First-principles data

Ru was studied in PBEsol+DMFT, where its largest long-lived d-shell local moment in the paramagnetic state equals 0.065 Bohr magnetons, its max. d-shell μ_inst equals 1.585 Bohr magnetons and its effective mass enhancement equals 1.186.
Within TASK, LaNi₂S₄ [#88] (FM ordering) is found to have a maximum atom-resolved spin moment of 0.370 Bohr magnetons.
ScZr₃Cu₄ [#139] (ordering with I4/mmm symmetry, 50% of pairs unlike) was studied in DFT-PBEsol, where its formation energy equals -0.14 eV/atom.
Ni₂Ge [#129] ((001) biaxial strain, ε = -2%) was studied in DFT-r2SCAN, where its out-of-plane strain normal to (001) equals 1.722 %.
Within HSE12s, ordered Hf₀.₅Ti₀.₅Te₂ [#74] (remark: doubtful: it includes the strain energy of another functional's geometry) is found to have an energy relative to the P2/c phase of 23.22 meV/atom.
GeSi₁₀C₅ [#156] was studied in GFN1-xTB (tight binding), where its density of states within about 0.4 eV of the Fermi energy equals 0.239 states/eV per atom.
Within DFT-r2SCAN, Cd₃In [#221] ((001) biaxial strain, ε = +0.8%) is found to have a density of states within about 0.2 eV of the Fermi energy of 0.327 states/eV per atom, a mean magnitude of the group velocity on the Fermi surface of 14.67 10⁵ m/s and a ⟨σ∥⟩ (tension positive) of 0.522 GPa.
Zr₄WN₄ [#87] was studied in vdW-DF-cx (remark: doubtful: it includes the strain energy of another functional's geometry), where its formation energy equals -1.78 eV/atom.
KNaAl₂Ge₂ [#99] (external pressure of 8 GPa) was studied in DFT-PBEsol, where its unit-cell parameter a equals 4.051 Å, its c-axis lattice parameter equals 7.222 Å, its density ρ equals 3.661 g/cc, its nearest-neighbor distance averaged over all atoms equals 2.710 Å, its smallest first-neighbour distance of aluminum equals 2.546 Å and its distance from Al to its farthest first-shell neighbor equals 2.553 Å.
Na2LiFeH6 [P-3m1] (spins parallel) was studied in DFT-r2SCAN, where its net spin moment equals 0.10 μB/atom.
Sc₃Sn₂N₄ [#166] was studied in DFT-r2SCAN, where its density of states within about 0.2 eV of the Fermi energy equals 0.278 states/eV per atom.
Within PET-OMAD-S (machine-learned potential), Cu₃Se₂ [#155] (biaxially strained by +3.6% in the (0001) plane, cell otherwise fixed) is found to have a strain energy Es of 20.32 meV/atom and a ⟨σ∥⟩ (tension positive) of 5.105 GPa.
Within HSE12s, Zr2WGe2 [P4/mbm] is found to have a softest optical mode frequency at q = 0 (negative if unstable) of 24.36 1/cm.
Pt₅SSe₈Te [#156] was studied in vdW-DF2, where its density of states within about 0.4 eV of the Fermi energy equals 0.266 states/eV per atom.
Within DFT-r2SCAN, Mo₆Co [#166] (external pressure of 1.5 GPa) is found to have a net spin moment of 0.36 μB/atom.
FeRh₂Al₃ [#123] was studied in DFT-HSE06, where its density of states within about 0.2 eV of the Fermi energy equals 0.199 states/eV per atom, its Hill shear modulus equals 136.0 GPa, its aggregate Young's modulus Y (VRH) equals 336.0 GPa, its C11 equals 393.3 GPa, its C12 equals 117.3 GPa and its C13 equals 121.1 GPa.
SrMg₂P₂O₈ [#148] was studied in MACE-MPA-0 (machine-learned potential), where its formation energy equals -2.86 eV/atom.
cubic LaTiO3 [Pm-3m] (at 8 GPa) was studied in DFT-r2SCAN, where its unit-cell parameter a equals 3.887 Å, its density ρ equals 6.637 g/cc, its nearest-neighbor distance averaged over all atoms equals 2.105 Å, its smallest first-neighbour distance of oxygen equals 1.944 Å, its distance from O to its farthest first-shell neighbor equals 1.944 Å and its relative volume change equals -3.661 %. When LaTiO3 (Pm-3m) at ambient pressure is measured, a = 3.92 Å (diffraction).
Within DFT-r2SCAN, MgPd5Al4 [P4/mmm] (-2% biaxial strain in the (100) plane) is found to have a c-axis lattice parameter of 15.26 Å, a density ρ of 7.683 g/cc, a nearest-neighbor distance averaged over all atoms of 2.625 Å, a smallest first-neighbour distance of magnesium of 2.765 Å, a distance from Mg to its farthest first-shell neighbor of 3.141 Å and an out-of-plane strain normal to (100) of 2.706 %.
PdCu₂Cd₂ [#166] was studied in DFT (LDA), where its density of states within about 0.2 eV of the Fermi energy equals 0.296 states/eV per atom.
Within r²SCAN+SOC, Sc₂Ti₂CdSb [#107] is found to have a net spin moment of 0.61 μB/atom.
Within r²SCAN+D3(BJ), CuOF [#33] is found to have a density ρ of 5.063 g/cc, a nearest-neighbor distance averaged over all atoms of 1.847 Å, a unit-cell parameter a of 10.54 Å, a lattice parameter b of 6.923 Å, a c-axis lattice parameter of 7.088 Å and an average F-site bond length (first coordination sphere) of 1.907 Å.
Cs₂TeO₄ [#139] was studied in DFT-HSE06, where its calculated smallest direct gap equals 3.221 eV and its hole effective mass (harmonic mean over directions) equals 1.601 m0.
LaLiCdAs2 [P3m1] was studied in DFT-HSE06, where its calculated smallest direct gap equals 1.583 eV, its Hill shear modulus equals 39.12 GPa, its aggregate Young's modulus Y (VRH) equals 96.46 GPa, its C11 equals 114.4 GPa, its C12 equals 30.51 GPa and its C13 equals 36.03 GPa.
TeAsI [P3m1] was studied in rev-vdW-DF2, where its formation energy equals -0.28 eV/atom.
WSTe [#39] was studied in r²SCAN+rVV10, where its formation energy equals -0.24 eV/atom.
NbO [#129] (in the VO lattice) was studied in DFT-HSE06, where its density of states within about 0.2 eV of the Fermi energy equals 0.243 states/eV per atom and its mean magnitude of the group velocity on the Fermi surface equals 10.23 10⁵ m/s.
Within BEEF-vdW, Sb4TeSe3Cl4 [P3m1] (-2.4% biaxial strain in the (0001) plane, other dimensions held) is found to have a calculated smallest direct gap of 1.249 eV.
Ru2Co2Cu [I4mm] was studied in DFT-PBEsol, where its net spin moment equals 0.15 μB/atom.
Within DFT-HSE06, Li₂HgGeS₃Se [#8] is found to have a formation energy of -0.80 eV/atom.
Within DFT-PBEsol, Ba2Ir2Al7In [P2/m] is found to have a volume per atom of 21.5 Å³ per atom.
Mg₂HfGeO₆ [#146] (ordering with R3 symmetry, 23% of pairs unlike) was studied in DFT-r2SCAN, where its formation energy equals -2.86 eV/atom.